Calculated properties

K6MnTe4 in P63mc, spins ferromagnetic / SCAN / maximum spin magnetic moment on a single atom 4.239 Bohr magnetons
CoCl₂ (cobalt dichloride), 2D sheet / r2SCAN / maximum spin magnetic moment on a single atom 2.632 Bohr magnetons
CuCl₂ (cupric chloride), 2D sheet, -1.5% uniaxial strain in its plane, at right angles to a shortest lattice vector / PBE / maximum spin magnetic moment on a single atom 0.058 Bohr magnetons / elastic strain energy 0.476 meV atom⁻¹ / 2D uniaxial stress σ (positive in tension) -0.060 N/m
Ca2 Co1 Ga1 O5 in Ima2 / r2SCAN / maximum spin magnetic moment on a single atom 2.880 Bohr magnetons
NiPS₃ (nickel thiophosphate) in C2/m, +1% biaxial strain in the (001) plane / PBE+D3(BJ) / maximum spin magnetic moment on a single atom 1.090 Bohr magnetons / elastic strain energy 1.792 meV atom⁻¹ / average of the two in-plane principal stresses (tension taken as positive) 1.765 GPa; vs expt.: unstrained NiPS3 (monoclinic layered honeycomb, C2/m): ordered moment = 1.05 μB (for Ni, quoted from earlier experiment)
shandite Co₃Sn₂S₂, spins ferromagnetic / PBE+U / maximum spin magnetic moment on a single atom 1.551 Bohr magnetons; vs expt.: Co3Sn2S2 (rhombohedral shandite, R-3m): ordered moment = 0.28 μB (single crystal, for Co, 8 K, elastic neutron scattering)
Cr1 O3 Sb1 in P4mm, at 6 GPa / PBE / maximum spin magnetic moment on a single atom 2.561 Bohr magnetons
VSeTe, sheet, -0.5% biaxial strain in its plane / PBEsol / maximum spin magnetic moment on a single atom 0.996 Bohr magnetons
Ba1 Fe1 O3 in Pm-3m, +2.25% shear strain between [001] and [110] / HSE06 / maximum spin magnetic moment on a single atom 3.524 Bohr magnetons
As1 Ca1 I1 Ti1 in Pmm2 / HSE06 / maximum spin magnetic moment on a single atom 1.312 Bohr magnetons
Ca1 O5 Sn1 V1 in C2/c / PBE+U / maximum spin magnetic moment on a single atom 1.020 Bohr magnetons
O8 Ti3 V1 in C2/m, +3% uniaxial strain along [010] / r2SCAN / maximum spin magnetic moment on a single atom 0.960 Bohr magnetons